DFT results

1. β-CoB4O7, spins antiparallel between neighbouring (001) planes: DFT-r2SCAN (remark: doubtful) energy relative to the ferromagnetic start -3.19 meV per Co atom
2. CuInGa4Se8 in P-42m: DFT-r2SCAN hole mass (harmonic mean over directions) 1.135 m_e
3. monoclinic Sr2AuAsO6 in C2/m: SCAN (remark: doubtful) hole mass (harmonic mean over directions) 3.103 m_e
4. orthorhombic Ga2Te5 in Cmc2_1: HSE06+D3 theoretical smallest direct gap 1.462 eV [experiment: Ga2Te5 (I4/m): smallest direct gap = 1.36 eV (film, optical absorption corrected for scattering)]
5. trigonal Cd2SeTe in P3m1, +2% isotropic strain within the (11-20) plane: DFT-HSE06 theoretical band gap 0.84 eV
6. monoclinic GdY3Ti4O12 in Pm: SevenNet-0 (machine-learned potential) (remark: not the ground state) volume 11.8 Å³ per atom
7. rhombohedral LiAg2BiCl6 in R3: PET-MAD-S 1.6 (machine-learned potential) lowest optical phonon at the zone centre (negative if imaginary) 37.53 cm⁻¹
8. tetragonal Pd6SbTe2 in I4mm, at a pressure of 5 GPa: DFT-HSE06 theoretical band gap 0.00 eV
9. Pb2HgSn3S6 in C2/m: DFT-HSE06 (remark: doubtful) hole mass (harmonic mean over directions) 0.348 m_e
10. monoclinic C6H6BrN in P2_1/m: HSE06+D3(BJ) (remark: doubtful: it includes the strain energy of another functional's geometry) energy of formation -0.06 eV per atom
11. cubic NiCu in Pm-3m: mBEEF energy of formation 0.12 eV per atom
12. ZrTeSe2 in Pm: r²SCAN+D3(BJ) density 6.045 g/cm³, mean distance to the nearest neighbour 2.637 Å, lattice constant a 5.581 Å, lattice constant b 3.837 Å, lattice constant c 9.753 Å, β of the conventional cell 97.64 °
13. monoclinic In2Al4N3Sb3 in Cm: optPBE-vdW (remark: doubtful) density of states within about 0.4 eV of the Fermi level 0.142 states/eV per atom
14. trigonal GaSF in P3m1, at a pressure of 0.5 GPa: HSE06+D3 theoretical band gap 4.61 eV
15. hexagonal Ti3Zr3VBi2 in P-62m, with the lattice vectors of Hf3Zr3VBi2: SOGGA density of states within about 0.2 eV of the Fermi level 1.002 states/eV per atom
16. In2GaAlN4 in Amm2, +1% uniaxial strain along [100]: DFT-PBEsol onset of strong absorption (10 per μm) 2.467 eV, reflectance at 589 nm 21.42 %, refractive index at 589 nm 2.662, extinction coefficient at 589 nm 0.374, refractive index at 193 nm 2.273, extinction coefficient at 193 nm 1.535
17. Y3TiAl2O9 in P-3m1: DFT-HSE06 largest spin moment on one atom 0.753 μB
18. monoclinic LaYRe2CSi2 in Cm, with the lattice vectors of LaYFe2CSi2: DFT-HSE06 theoretical band gap 0.00 eV
19. trigonal CuGaAs2Se6 in P-31c: r²SCANh theoretical smallest direct gap 0.626 eV
20. L10 NiFe, strained +2.25% in shear between [001] and [110]: r²SCAN+SOC theoretical band gap 0.00 eV
21. monoclinic NiOF3 in C2/m, uniaxially strained by -2.4% along [010], zero transverse strain: r²SCAN+rVV10 mean distance to the nearest neighbour 1.722 Å, shortest distance from F to its first shell of neighbours 1.764 Å, longest distance from F to its first shell of neighbours 2.015 Å
22. orthorhombic Fe3Ir2PdNi6 in Pmm2, with the lattice vectors of Fe3Co2PdNi6: HSE12s (remark: doubtful: it relaxed to a cell whose proportions differ from the given one's by over 8%) net moment 1.52 μB per atom
23. Pb5ZnS2Te4 in Cm: DFT-r2SCAN density 6.891 g/cm³, mean distance to the nearest neighbour 2.782 Å, lattice constant a 19.18 Å, lattice constant b 4.391 Å, lattice constant c 10.59 Å, β of the conventional cell 115.0 °
24. cubic YC in F-43m: SevenNet-l3i5 (machine-learned potential) energy relative to the Cmcm structure 501.6 meV/atom
25. tetragonal TaCoSi in P4_2/mmc: DFT-r2SCAN density 9.842 g/cm³, mean distance to the nearest neighbour 2.450 Å
26. Al5SiS4 in I4/m: DFT-r2SCAN (remark: doubtful: this method may have relaxed the cell to another structure than the given one) energy of formation -0.53 eV per atom
27. orthorhombic HfZrO2Se2 in Pmm2: DFT-PBEsol (remark: without LO-TO splitting) top optical phonon 474 cm⁻¹
28. tetragonal HfCr4Al3 in P4/mmm: rVV10 volume 14.9 Å³ per atom
29. trigonal Zn2InSb2 in P-3m1: DFT-r2SCAN energy of formation -0.04 eV per atom
30. tetragonal Co2PtNi in P4/mmm, -0.8% isotropic strain within the (001) plane: EAM (force field) energy relative to the unstrained cell 0.729 meV/atom, mean in-plane stress, positive in tension -1.277 GPa
31. rhombohedral MnS2 in R-3m: r²SCAN+rVV10 net moment 1.00 μB per atom
32. double perovskite Ba2NiMoO6: sX-LDA onset of strong absorption (10 per μm) 3.965 eV, reflectance at 589 nm 16.99 %, refractive index at 589 nm 2.402, extinction coefficient at 589 nm 0.000, refractive index at 193 nm 1.488, extinction coefficient at 193 nm 0.804